Computed values

| Formula | Symmetry | System | measured | Method | Remark | V/N [Å³ per atom] |
|---|---|---|---|---|---|---|
| tetragonal Li4OBr2 | I4/mmm, No. 139 | - | - | r²SCAN+D3(BJ)-ATM | - | 14.6 |
| LaAgInGa2 | C2 | - | - | mBEEF | - | 22.1 |
| RbYIn2Cl6 | R3 | - | - | SevenNet-0 (machine-learned potential) | - | 34.9 |
| monoclinic CdZn3Be2Se2Te4 | C2, No. 5 | +1% uniaxial strain along [100] | - | r²SCAN | - | 25.6 |
| trigonal Zn3MgSe3Te | P3m1, No. 156 | - | - | r²SCAN | - | 25.1 |
| monoclinic Bi3Mn6Se2S | C2/m, No. 12 | - | - | HSEsol | not the ground state | 21.7 |
| monoclinic SnAg4Pt | C2/m, No. 12 | - | - | PET-OMat-S (machine-learned potential) | - | 18.2 |
| triclinic Y2Cl2I3Br | P1, No. 1 | - | - | r²SCAN+D3(BJ) | - | 39.0 |
| trigonal Bi2TiZr3P2 | P3m1, No. 156 | - | - | r²SCAN | - | 21.2 |
| orthorhombic MnTi3 | Immm, No. 71 | at 1.5 GPa | - | r²SCAN+rVV10 | - | 14.9 |
| hexagonal NiCu3 | P63/mmc, No. 194 | - | - | PET-OMat-S (machine-learned potential) | - | 11.5 |
| orthorhombic RhYC2 | Amm2, No. 38 | +1% uniaxial strain along [010] | - | PET-MAD-S 1.6 (machine-learned potential) | - | 13.3 |
| monoclinic Nb3TaAs4 | C2, No. 5 | - | - | HSE06 | - | 17.2 |
| rhombohedral GaBAs2 | R3m, No. 160 | - | - | MACE-MPA-0 (machine-learned potential) | - | 18.8 |
| orthorhombic AlGa2In3P6 | C222, No. 21 | - | - | r²SCAN+D3(BJ)-ATM | - | 22.7 |
| rhombohedral GaIn3O6 | R3, No. 146 | - | - | SevenNet-0 (machine-learned potential) | - | 12.4 |
| monoclinic Al4GaInN4P2 | Cm, No. 8 | - | - | HSE12s | - | 14.2 |
| tetragonal Ta2Ge | I4/mcm, No. 140 | - | - | r²SCAN+SOC | - | 16.7 |
| Sr2RuH6 | Fm-3m | - | volume 12.19 Å³/atom (diffraction) | PET-MAD-S 1.6+D3(BJ) (machine-learned potential) | - | 11.9 |
| hexagonal Rh3Sc | P63/mmc, No. 194 | - | Rh3Sc (Pm-3m): volume 14.81 Å³/atom (diffraction) | AM05 | - | 14.5 |
| rhombohedral SnPbSSe | R3m, No. 160 | -1% biaxial strain in the (0001) plane | - | r²SCAN | doubtful | 26.7 |
| YSc2GaN4 | R3m | - | - | PBEsol | - | 11.5 |
| monoclinic Sn2TiSe6 | C2/m, No. 12 | - | - | rVV10 | - | 25.7 |
| ilmenite-type NiMnO3 | - | - | - | HSE06 | - | 9.4 |